Task: estimate the HSE06 result for Ta2WB4 in Immm.
Answer: calculated band gap 0.00 eV

Q: What does HSE06 give for ZrMg₆S₈ in Fm-3m?
A: The calculated band gap is 3.01 eV.

Task: estimate the GGA-PBEsol result for AgMo₄ in P-1.
Answer: calculated band gap 0.00 eV

Q: What does rVV10+SOC give for PbMnSeTe in P4mm (remark: not the ground state)?
A: The calculated band gap is 0.00 eV.

Q: What does DD-r2SCANH give for Al3PSb2 in Imm2 (+4.5% biaxial strain in the (001) plane, other dimensions held)?
A: The calculated band gap is 1.56 eV.

Q: What does r²SCAN give for BaHgO2 in P63/mmc?
A: The calculated band gap is 2.73 eV.

Q: What does optB88-vdW give for Zn₃CaBa₂O₃S₃ in R3 (ε_biax = -1.5% in the (0001) plane)?
A: The calculated band gap is 2.54 eV.

Experimentally, ZnCN2 (I-42d) has a band gap of 4.32 eV (indirect gap).
Q: What does DD-PBE0 give for ZnCN2 in R-3m?
A: The calculated band gap is 3.77 eV.

Q: What does HSE06 give for NbHfZr₂Se₈ in C2/m?
A: The calculated band gap is 0.00 eV.

Q: What does HSE06 give for NaRb₂P in P6₃/mmc (ε_biax = +0.75% in the (0001) plane)?
A: The calculated band gap is 0.82 eV.

Q: What does HSE06 give for TiZrBa₂N₄ in I-4 (same cell size and shape as Ba₂HfZrN₄)?
A: The calculated band gap is 2.98 eV.

Task: estimate the evGW@r2SCAN result for MgTiF₆ (magnesium fluorotitanate) in Fm-3m.
Answer: calculated band gap 11.80 eV